{"compound": "rock-salt YS", "method": "optB88-vdW", "DOS near E_F (about ±0.2 eV) [states/eV per atom]": 0.454, "mean Fermi velocity ⟨v_F⟩ [10⁵ m/s]": 8.818, "shear modulus (VRH average) [GPa]": 45.83, "isotropic Young's modulus in the Voigt–Reuss–Hill (VRH) scheme [GPa]": 118.6, "elastic tensor component C11 [GPa]": 242.6, "elastic tensor component C12 [GPa]": 22.73, "observed": "shear modulus 48.88 GPa (NaCl type, polycrystal), Young's modulus 125.5 GPa (single crystal, isotropic average of ultrasonic single-crystal elastic constants), C11 250 GPa, C12 20 GPa"}
{"compound": "cubic SrTiO₃", "space_group": "Pm-3m", "method": "GGA-PBE", "Poisson's ratio ν_H in the Hill approximation": 0.235, "longitudinal wave speed c_L in a polycrystal [km/s]": 7.944, "polycrystalline transverse sound velocity [km/s]": 4.673, "θ_D from elastic constants [K]": 669.1, "observed": "Poisson's ratio 0.24, longitudinal speed of sound 8.03 km/s (perovskite, isotropic aggregate), transverse speed of sound 4.77 km/s (perovskite, isotropic aggregate), Debye temperature 515 K (from heat capacity below 9 K, on a single crystal)"}
{"compound": "Sn2CO6", "space_group": "C222", "method": "MACE-MPA-0 (machine-learned potential)", "remark": "doubtful: it relaxed to a cell whose proportions differ from the given one's by over 8%; without LO-TO splitting", "top zone-centre optical mode [cm⁻¹]": 943}
{"compound": "Pb2InVO6", "space_group": "Pmm2", "method": "rev-vdW-DF2", "remark": "doubtful", "electron effective mass [m0]": 1.75}